CdAs (space group Pbca), (001) surface, 8.2 Å film
functional: PBE
EA: 3.9 eV

trigonal HfTaAlC (space group P-3m1), In substitutional on Al (In_Al), 1 in 8
functional: PBEsol
electronic density of states near the Fermi level (within about 0.4 eV): 0.327 states/eV per atom

trigonal AlBNP (space group P3m1), (11-20)-oriented surface, 11.1 Å film
functional: PBE
surface energy σ: 1.2 J/m²

orthorhombic PdNi (space group Pmmn)
functional: PBE
electronic density of states near the Fermi level (within about 0.2 eV): 1.617 states/eV per atom
DOS spin polarization near EF: -81.17 %
highest spin moment of any atom: 0.864 Bohr magnetons
Hill-averaged shear modulus GH: 57.73 GPa
VRH Young's modulus: 155.9 GPa
isotropic Poisson ratio (VRH): 0.351

tetragonal LaYN2 (space group P4/mmm)
functional: AM05
V/N: 16 Å³/atom

orthorhombic ZrP2 (space group Pnma)
functional: PBEsol
length of lattice vector a: 6.419 Å
lattice constant b: 3.476 Å
cell length c: 8.724 Å
volumetric mass density: 5.227 g cm⁻³
average nearest-neighbor distance: 2.579 Å
separation of the closest pair of atoms: 2.363 Å
lab value: a = 6.493, b = 3.512, c = 8.743 Å (distorted PbCl2 type, orthorhombic, Pnma setting, powder XRD, on the paper's own axes), density 5.098 g/cm³ (X-ray)

monoclinic PtPdTe4 (space group P21/c)
functional: PBEsol
V/N: 24 Å³/atom

trigonal ordered Sc0.5Al0.5N (space group P3m1)
functional: PBE
V/N: 13 Å³/atom

monoclinic GaAl3PSb3 (space group Pm)
functional: PBEsol
bulk modulus B0: 59 GPa

claudetite (As2O3)
functional: PBE+D3(BJ)
length of lattice vector a: 4.529 Å
lattice constant b: 12.78 Å
cell length c: 6.755 Å
volumetric mass density: 4.189 g cm⁻³
average nearest-neighbor distance: 1.832 Å
interaxial angle β in the conventional cell: 126.7 °
lab value: a = 4.546, b = 13.001 Å (X-ray diffraction, on the paper's own axes), density 4020 kg/m³, or 4.02 g/cm³ (monoclinic (claudetite II))

monoclinic LuScSi2O7 (space group C2), neutral vacancy on the O sublattice (V_O) (site 2 of 4), 33-atom cell
functional: HSE06
calculated largest spacing between adjacent energy levels near the Fermi level: 4.319 eV
calculated ε(lowest unoccupied) − ε(highest occupied): 4.319 eV

monoclinic Al2InNP2 (space group Pm)
functional: TPSS
remark: doubtful: it includes the strain energy of another functional's geometry
excess enthalpy over a mechanical mixture of Pm In3NP2 and Pm Al3NP2: 22.89 meV per atom

trigonal In3Ga4AlSe8 (space group P3m1)
functional: PBE+D3(BJ)
E_form: -0.5 eV/atom

trigonal Ti2VCN2 (space group P3m1), (11-20)-oriented surface, 7.4 Å film
functional: LDA
remark: doubtful: it includes the strain energy of another functional's geometry
surface energy σ: 3.4 J/m²

orthorhombic AgAuS (space group Cmcm)
functional: WC
remark: doubtful: it includes the strain energy of another functional's geometry
E_form: 0.1 eV/atom

GeSi3C6 (space group Cm)
functional: GFN1-xTB (tight binding)
bulk modulus B0: 185 GPa

rhombohedral ordered PbS0.6Te0.4 (space group R-3m)
functional: PBEsol
remark: doubtful
mh* (harmonic average over directions): 0.106 mₑ

rhombohedral Zr2IrAuSn2 (space group R3m)
functional: HSE06
calculated lowest direct bandgap: 1.938 eV

orthorhombic MoPtNi (space group Imm2), (100)-oriented surface, 5.4 Å film
functional: r2SCAN
electronic density of states near the Fermi level (within about 0.2 eV): 0.692 states/eV per atom

rhombohedral TiTaC2 (space group R-3m), neutral vacancy on the Ti sublattice (V_Ti), 28-atom cell
functional: PBEsol
average outward relaxation of the first-neighbor shell around the defect: 0.062 Å
largest displacement magnitude among host-lattice atoms: 0.079 Å

ReRu (space group R-3m)
functional: LDA (VWN)
electronic density of states near the Fermi level (within about 0.2 eV): 0.989 states/eV per atom
average electron speed at the Fermi level: 5.658 10⁵ m/s

monoclinic ScAlO3 (space group C2/m), (100)-oriented surface, 10.6 Å film
functional: PBE
calculated band-gap energy: 2.9 eV

tetragonal Hf2TiSiO8 (space group I-4m2)
functional: PBE
calculated band-gap energy: 3.7 eV

rhombohedral PbBrI (space group R3m), nanosheet, 3 layers
functional: HSE06@PBE
remark: doubtful
ionization potential (IP): 6.7 eV